First-principles data

At the r²SCAN level, BaAg2GeSe2Te2 (space group Fmm2) shows a ΔH_f of -0.72 eV/atom.

At the SevenNet-0 (machine-learned potential) level, YGaF6 (space group Fm-3m) shows a bulk modulus K of 93 GPa.

At the PET-OMat-S (machine-learned potential) level, SrCrO2 (space group P4/mmm) (remark: not the ground state) shows a bulk modulus K of 105 GPa.

At the PBEsol level, FeBiO4 (space group I41/a) (at 1.5 GPa) shows a DOS within ~0.4 eV of E_F of 0.421 states/eV per atom, a spin polarization around the Fermi energy of 53.08 % and a largest atomic spin magnetic moment of 2.156 μ_B.

At the PET-OMAD-S (machine-learned potential) level, zinc-blende CdSe (space group F-43m) (+1.6% biaxial strain in the (110) plane) shows a mean atomic volume of 28.6 A^3/atom. As measured, unstrained CdSe (P63mc) has a volume of 28.05 Å³/atom (diffraction).

At the SevenNet-l3i5 (machine-learned potential) level, cubic YC (yttrium monocarbide) (space group Fm-3m) shows a ΔH_f of -0.05 eV/atom.

At the rev-vdW-DF2 level, Ge3Sc2Se3Te3 (space group R3m) (at 4 GPa) shows a mean atomic volume of 23.8 A^3/atom.

At the GFN1-xTB (tight binding) level, Sn3Si2 (space group R-3m) (-1% biaxial strain in the (0001) plane) shows a strain energy of 1.645 meV/atom and a ⟨σ_∥⟩ (tension positive) of -0.853 GPa.

At the PBEsol level, orthorhombic ordered SrCuSi0.5Ge1.5 (space group Amm2) shows a mean atomic volume of 19.8 A^3/atom.

At the PET-OMat-S (machine-learned potential) level, Nb5Ga2C3 (space group R-3m) shows a ΔH_f of -0.55 eV/atom.

According to HSE06+D3, monoclinic AuCl3 (gold trichloride) (space group P2_1/c) ((001) biaxial strain, ε = -0.5%) has a calculated minimum direct band gap of 2.693 eV.

At the LDA level, tetragonal MgSc2Fe (space group P4/mmm) (remark: doubtful) shows a mean magnitude of the group velocity on the Fermi surface of 3.039 10⁵ m/s.

At the SevenNet-l3i5 (machine-learned potential) level, tetragonal Ba2TcS4 (space group I4/mmm) shows an arithmetic mean of the Voigt and Reuss shear moduli of 23.71 GPa, an E_VRH of 62.00 GPa, an elastic stiffness c11 of 88.28 GPa, an elastic stiffness c12 of 43.48 GPa, an elastic stiffness c13 of 31.12 GPa and an elastic stiffness c33 of 95.08 GPa.

According to PBEsol, Mg3Pt3Zn2 (space group Immm) (+0.5% biaxial strain in the (001) plane) has a DOS within ~0.2 eV of E_F of 0.258 states/eV per atom, a strain energy of 0.365 meV/atom and a ⟨σ_∥⟩ (tension positive) of 0.755 GPa.

According to SevenNet-0 (machine-learned potential), CsPbBr3 (space group R-3c) has a ΔH_f of -1.43 eV/atom.

According to r²SCAN, CoPdNi2Si4 (space group Pm) (+3% biaxial strain in the (001) plane) has a DOS within ~0.2 eV of E_F of 0.266 states/eV per atom and a ⟨σ_∥⟩ (tension positive) of 8.181 GPa.